Computed values

Task: estimate the HSE06 result for Pt$_{2}$NiRu$_{3}$ (R3m).
Answer: calculated electronic band gap 0.0 eV

Task: estimate the optB88-vdW result for Sc3SnN2 (P63/mmc).
Answer: calculated electronic band gap 0.0 eV

Q: What does RS-DDH give for NaNbO3 (P4mm) (+3.6% shear strain between [001] and [110])?
A: The calculated electronic band gap is 3.7 eV.
In the lab, unstrained NaNbO3 (Pbcm) shows a band gap of 3.26 eV.

Task: estimate the DD-r2SCANH result for CsCrTe$_{2}$ (R3m) (+1% biaxial strain in the (0001) plane).
Answer: calculated electronic band gap 1.0 eV

Task: estimate the HSEsol result for IrSn2 (Fm-3m) (+1.6% biaxial strain in the (001) plane).
Answer: calculated electronic band gap 0.0 eV
Experiment gives unstrained IrSn2 (Fm-3m) a band gap of 0 eV (a metal, no gap).

Task: estimate the HSE06@PBE result for GaAlN2 (Cm) (+0.75% biaxial strain in the (100) plane).
Answer: calculated electronic band gap 4.1 eV

Q: What does PBEsol+DMFT give for TiMnCoGa (F-43m) (-2.4% biaxial strain in the (001) plane)?
A: The calculated electronic band gap is 0.0 eV.

Q: What does HSE06 give for ZrVS$_{3}$Se (Pm) (+1.5% uniaxial strain along [010], other dimensions held) (remark: doubtful)?
A: The calculated electronic band gap is 0.3 eV.

Q: What does r2SCANh give for Hf4TiS5Se5 (P3m1) (-1% biaxial strain in the (0001) plane) (remark: doubtful: the run may have ended in a false, metastable or unconverged electronic or spin state)?
A: The calculated electronic band gap is 0.8 eV.

Q: What does PBEsol give for NaGaCl$_{3}$Br (P1) (on the lattice of AgGaCl3Br)?
A: The calculated electronic band gap is 4.1 eV.

Q: What does HSE06 give for Li$_{9}$NO$_{3}$ (Pm$\bar{3}$m)?
A: The calculated electronic band gap is 4.5 eV.

Q: What does HISS give for CoPdAu$_{2}$In (P3m1)?
A: The calculated electronic band gap is 0.0 eV.

Q: What does HSE06 give for SrRhIrGe2 (I-4m2) (+1.5% biaxial strain in the (110) plane, other dimensions held)?
A: The calculated electronic band gap is 0.0 eV.

Q: What does PBEsol give for Hf$_{2}$ZrVN$_{4}$ (Pmmm)?
A: The calculated electronic band gap is 0.0 eV.

Q: What does PBEsol give for HfMo$_{6}$P$_{4}$ (P$\bar{6}$m2)?
A: The calculated electronic band gap is 0.0 eV.

Task: estimate the PBEsol result for CaVMnP$_{2}$ (I$\bar{4}$m2).
Answer: calculated electronic band gap 0.0 eV

Task: estimate the LC-ωPBE result for CuV$_{2}$O$_{6}$ (P$\bar{1}$) (remark: doubtful: the cell's symmetry or starting geometry may have kept it from a lower structure).
Answer: calculated electronic band gap 8.5 eV

Q: What does HSE06 give for Mn$_{2}$Pd$_{4}$InAs (R$\bar{3}$m) (on the lattice of Mn2Pd4InSb)?
A: The calculated electronic band gap is 0.0 eV.

Q: What does HSE06 give for ZrPd5Ga (P4/mmm) (+2% uniaxial strain along [001], other dimensions held)?
A: The calculated electronic band gap is 0.0 eV.

Task: estimate the HSE06 result for AlHf$_{2}$NbO$_{8}$ (I$\bar{4}$m2) (-1.6% biaxial strain in the (001) plane).
Answer: calculated electronic band gap 4.1 eV

Q: What does HSE06+D3 give for HI (Pnma)?
A: The calculated electronic band gap is 4.9 eV.

Q: What does HSE06 give for Ca$_{8}$Bi$_{3}$SbO$_{2}$ (Amm2)?
A: The calculated electronic band gap is 1.5 eV.

Task: estimate the DD-r2SCANH result for C$_{6}$Cl$_{4}$S$_{4}$ (P2$_{1}$/c) (+1.2% uniaxial strain along [001]).
Answer: calculated electronic band gap 3.2 eV

Q: What does HSE06 give for KNi$_{2}$Se$_{2}$ (I4/mmm) (remark: doubtful: it relaxed to a cell whose proportions differ from the given one's by over 8%)?
A: The calculated electronic band gap is 0.0 eV.
Experiment gives it a band gap of 0 eV (metallic, no gap).